Computed values

NbFeIrNi (P2/m)
functional: r²SCAN
mean atomic volume: 13.4 Å3/atom

Cs3 F1 H2 (No. 71), +0.75% (001) biaxial strain
functional: PBEsol
mean atomic volume: 29.1 Å3/atom

Pd7 Ti1 (No. 225), +3% (001) biaxial strain
functional: HSE06
mean atomic volume: 15.1 Å3/atom

Ta2Mn (I4/mmm)
functional: r2SCAN+rVV10
mean atomic volume: 15.4 Å3/atom

Co1 Si1 Ti1 (No. 186)
functional: PET-OMat-S (machine-learned potential)
mean atomic volume: 13.3 Å3/atom

Zn2Hg2Se3Te (P3m1)
functional: SevenNet-l3i5 (machine-learned potential)
mean atomic volume: 28.7 Å3/atom

Ag1 Ba1 Mg2 Si1 (No. 107)
functional: PBEsol
mean atomic volume: 24.4 Å3/atom

Al2 Ga1 In1 N6 Sc2 (No. 6)
functional: HSE06
mean atomic volume: 10.2 Å3/atom

HfNi2Si2 (I4/mmm)
functional: LDA
mean atomic volume: 13.0 Å3/atom

beta-W-type Nb3In, pressure: 3 GPa
functional: PET-MAD-S 1.6 (machine-learned potential)
mean atomic volume: 18.4 Å3/atom
expt.: Nb3In (Pm-3n) at ambient pressure: volume = 18.64 Å³/atom (diffraction)

Cs1 In2 Rb1 Se4 (No. 187)
functional: r2SCAN+D3(BJ)+SOC
mean atomic volume: 29.2 Å3/atom

N2 O1 Ta1 Y1 (No. 42)
functional: HSE06
mean atomic volume: 12.3 Å3/atom

B2 Y1 (No. 63)
functional: PBEsol
mean atomic volume: 13.5 Å3/atom
expt.: B2 Y1 (P6/mmm): volume = 12.12 Å³/atom (diffraction)

zinc-blende PbTe (F-43m)
functional: r²SCAN
mean atomic volume: 48.3 Å3/atom
expt.: PbTe (Fm-3m): volume = 33.36 Å³/atom (120 K, diffraction)

Cd1 S4 Zn3 (No. 160)
functional: PBEsol+U
mean atomic volume: 20.7 Å3/atom

Cd1 Ga1 Zn2 (No. 123)
functional: r2SCAN+SOC
mean atomic volume: 17.7 Å3/atom